Computed values

- B2 YIr(110): DFT-r2SCAN (remark: on (110), C next to Y, H to Ir and Y) barrier to splitting gaseous CH4 in r2SCAN 0.544 eV, barrier to splitting adsorbed CH4 in r2SCAN 0.71 eV, transition-state energy for splitting CH4 in r2SCAN 0.54 eV
- rhombohedral Pu2PCl2 (R-3m): r2SCAN+rVV10 bulk modulus 29 GPa
- Ni (Fm-3m): r2SCAN+rVV10 volume 10.4 Å³/atom; vs experiment: volume 10.94 Å³/atom (diffraction)
- tetragonal La16SnSi11(100) (P-4): DFT-r2SCAN surface energy 1.03 J/m2
- triclinic CaNiP2O7 (P-1): r2SCAN+U, with faces that a learned potential relaxed and DFT didn't formation energy of a 5 nm particle, from slabs that a learned potential relaxed and DFT didn't -2.538 eV per atom
- monoclinic lead sesquioxide (P2_1/c), compare: mixture: RPBE against the same mixture relaxed again energy in RPBE above the mixture of its competing phases 24 meV per atom
- BaSrHfSnO6 (F-43m): an optimally tuned hybrid (PBE-based, with a spin-orbit correction) calculated excess of the least direct gap over the band gap, by the optimally tuned hybrid 0.00 eV
- zincospiroffite (Zn2Te3O8): r2SCAN+rVV10 volume 14.4 Å³/atom; vs experiment: volume 14.82 Å³/atom (diffraction)
- monoclinic Sr2ZnO3 (C2/c): DFT-r2SCAN calculated band gap 3.14 eV
- tetragonal Cr4Ni15Ga(312) (I4/m), slab: large: DFT-r2SCAN adsorption energy of H2O by r2SCAN -0.82 eV, adsorption energy of NH3 by r2SCAN -1.25 eV, adsorption energy of H2O less that of NH3 by r2SCAN 0.426 eV
- trigonal Y2ZrN3 (P-3m1): DFT-r2SCAN net magnetic moment 0.00 μB/atom
- rhombohedral BaAl2Sb2O7 (R32): G0W0 from r2SCAN calculated band gap by G0W0 5.62 eV
- orthorhombic HfTaB2 (Amm2): DFT-r2SCAN shear modulus 197 GPa, Young's modulus 467 GPa
- triclinic Ni5(SeO3)4Br2 (P-1): r2SCAN+U formation energy -1.04 eV/atom
- tetragonal CdZn3Se4 (I-42m): r2SCAN+rVV10 volume 23.8 Å³/atom
- rhombohedral YBiTe3 (R3m): vdW-DF-cx step in the vacuum level across a free layer 1.09 eV